{"compound": "AgF2H", "space_group": "R-3m", "method": "HSE06", "calculated smallest direct gap [eV]": 3.713}
{"compound": "ordered Sc0.5Al0.5N", "space_group": "P3m1", "method": "rSCAN", "calculated smallest direct gap [eV]": 3.624}
{"compound": "wurtzite AlAs", "method": "GW (G₀W₀@PBEsol)", "calculated smallest direct gap [eV]": 2.561, "measured": "AlAs (F-43m): smallest direct gap 3.13 eV (Γ point)"}
{"compound": "AgScNb2O7", "space_group": "I-4m2", "system": "at 2.5 GPa", "method": "rVV10", "calculated smallest direct gap [eV]": 0.714}
{"compound": "LuInGa2O6", "space_group": "P-3m1", "method": "HSE06", "calculated smallest direct gap [eV]": 3.871}
{"compound": "NaNbS2", "space_group": "P63/mmc", "system": "-1.5% isotropic strain within the (11-20) plane", "method": "PBEsol", "calculated smallest direct gap [eV]": 1.437}
{"compound": "Al2O3", "space_group": "R-3", "method": "PBE", "calculated smallest direct gap [eV]": 5.676, "measured": "Al2O3 (R-3c): band gap 8.8 eV"}
{"compound": "YInAl6O12", "space_group": "P1", "method": "RPBE", "calculated smallest direct gap [eV]": 3.749}
{"compound": "tungstenite (WS2)", "space_group": "P63/mmc", "system": "uniaxially strained by -0.75% along [11-20]", "method": "r2SCAN+D3(BJ)", "calculated smallest direct gap [eV]": 1.940, "measured": "unstrained WS2 (P63/mmc): smallest direct gap 1.97 eV (spectroscopic ellipsometry)"}
{"compound": "In2AlAs3", "space_group": "I-4m2", "system": "uniaxially strained by -3% along [110]", "method": "HSE06@PBE", "calculated smallest direct gap [eV]": 0.855}
{"compound": "GeSi5C5Sn", "space_group": "R3", "system": "+1% isotropic strain within the (0001) plane", "method": "HSE06@PBE", "calculated smallest direct gap [eV]": 2.869}
{"compound": "ordered CdSe0.75Te0.25", "space_group": "Cm", "system": "sheared by +2.25% between the [010] and [100] axes", "method": "HSE06@PBE", "calculated smallest direct gap [eV]": 1.039}